Simulation summary

Within DFT (r2SCAN), CdHg3S2Te2 (R3m) (under uniaxial strain of +2% in the [1-100] direction, other dimensions fixed) is found to have a mean nearest-neighbour distance of 2.671 Å, a minimum first-shell distance around Hg of 2.560 Å and a longest Hg–neighbour distance in the first coordination sphere of 2.857 Å.
ZrAl3-type Pd3In (I4/mmm) was studied in PET-OMat-S (machine-learned potential), where its V/N equals 16 Å³/atom.
Within PBEsol+U, Ca3NiMnO6 (R-3c) ((11-20) biaxial strain, ε = -2.4%) (remark: not the ground state) is found to have a magnetic moment of 0.5 Bohr magnetons per atom.
SnGe3Se2Te2 (R3m) (-1.5% uniaxial deformation along [1-100]) was studied in rev-vdW-DF2, where its elastic strain energy equals 1.224 meV atom⁻¹ and its uniaxial stress (+ tensile, − compressive) equals -0.963 GPa.
Ag3HfRh8 (P3m1) was studied in DFT-PBEsol, where its V/N equals 15 Å³/atom.
Within sX-LDA, rocksalt scandium phosphide is found to have a calculated bandgap of 0.0 eV. Experimentally, it has a band gap of 1.1 eV (p to d gap).
YAP (yttrium orthoaluminate) (ε_biax = +3% in the (100) plane, all other strains zero) was studied in optB86b-vdW, where its calculated bandgap equals 5.4 eV.
Within rSCAN, SiS2 (I-42d) (at 6 GPa) is found to have a hole conductivity effective mass (directional harmonic mean) of 0.966 m_0.
Within DFT-PBEsol, tetrataenite (FeNi) (-1.2% uniaxial deformation along [001]) is found to have an average Poisson strain of 0.485 %.
Within DFT-PBEsol, Sc3AuO6 (P-1) is found to have a hole conductivity effective mass (directional harmonic mean) of 1.689 m_0.
MnP-type vanadium monosulfide (-1.6% uniaxial deformation along [100]) was studied in SevenNet-l3i5 (machine-learned potential), where its V/N equals 14 Å³/atom. Experiment gives unstrained VS (Pnma) a volume of 14.11 Å³/atom (diffraction).
Within r2SCAN+D3(BJ), PNO2Br6 (C2/m) (remark: doubtful) is found to have a hole conductivity effective mass (directional harmonic mean) of 1.508 m_0.